D8₈ Mn5Si3: calculated and measured properties

Lattice constant a. Calculations give 6.889 Å with PBE, 6.742 Å with optB86b-vdW, 6.942 Å with r2SCAN+rVV10, 6.983 Å with HSE06+D3, 7.096 Å with PBE0, 6.959 Å with r2SCAN, 7.073 Å with LAK, 7.022 Å with r2SCANh, 6.681 Å with PBEsol, 7.153 Å with HSE06, 6.605 Å with LDA, 6.937 Å with r2SCAN+D4, 6.667 Å with AM05 and 6.925 Å with BEEF-vdW. Experiment gives 6.912 Å (hexagonal), 6.9 Å (D8_8), 6.91 Å (hexagonal D8_8, 300 K) and 6.898 Å (hexagonal D8_8).

Band gap. Calculations give 0.00 eV with r2SCAN+rVV10, 0.00 eV with PBEsol, 0.00 eV with WC, 0.00 eV with PBE, 0.00 eV with AM05, 0.00 eV with MS2, 0.00 eV with r2SCAN and 0.00 eV with vdW-DF-C09. In the lab it is 0 eV (metallic, no gap).

Curie-Weiss temperature. Calculations give 1120 K with r2SCAN. Experiment gives -9.1 K (hexagonal).

Density. Calculations give 5.94 g/cm³ with r2SCAN+rVV10, 6.029 g/cm³ with PBE and 5.89 g/cm³ with r2SCAN. Measurements give 6.02 g/cm³ (hexagonal, theoretical density), 5.985 g/cm³ (X-ray) and 6.024 g/cm³ (Mn5Si3 type).

Lattice thermal conductivity at 300 K. Calculations give 8.5 W/(m K) with r2SCAN. In the lab it is 6.699 W/(m K) (thermal conductivity, 293 K) and 6.69 W/(m K) (thermal conductivity, 293 K).

Volume. Calculations give 12.72 Å³/atom with PET-OMATPES (a learned potential that was trained on r2SCAN), at its own relaxed structure and not DFT's, 11.76 Å³/atom with MACE-MPA-0 (a learned potential that was trained on PBE), at its own relaxed structure and not DFT's, 11.03 Å³/atom with PBEsol, 12.29 Å³/atom with PBE, 11.73 Å³/atom with MS2, 12.77 Å³/atom with HSE06+D3, 11.17 Å³/atom with PBE+D3, 13.26 Å³/atom with LAK, 12.02 Å³/atom with OFR2, 12.93 Å³/atom with BLYP, 13.72 Å³/atom with HSE06, 12.65 Å³/atom with r2SCAN, 13.37 Å³/atom with PBE0 and 10.6 Å³/atom with LDA. In the lab it is 12.38 Å³/atom (diffraction) and 12.44 Å³/atom (diffraction).